GGA-PBEsol gives orthorhombic LaScO3(100) in Pnma, orthorhombic (11.5 Å slab) a theoretical E_gap of 3.61 eV. In the lab, bulk LaScO3 (Pnma) shows a band gap of 6.0 eV (onset of optical conductivity).
PBE+D3 gives a neutral missing Al atom (VAl) (site 1 of 2) in ordered In0.6Al0.4P in Cm, monoclinic (30 atoms/cell) (remark: doubtful: the moment doesn't fit the electron count, so bands are partly filled on this k-mesh) a net spin magnetisation per cell of 1.579 μB and a max. atomic spin moment m_s of 0.508 μB.
MACE-MPA-0 (machine-learned potential) predicts that TiGe2O6(001) in C2, monoclinic (5.8 Å slab) has a surface energy σ of 1.28 J/m2.
PBE+D3(BJ) gives Ba2HfZrO6 in P4/mmm a volume of 14.7 Å³ per atom.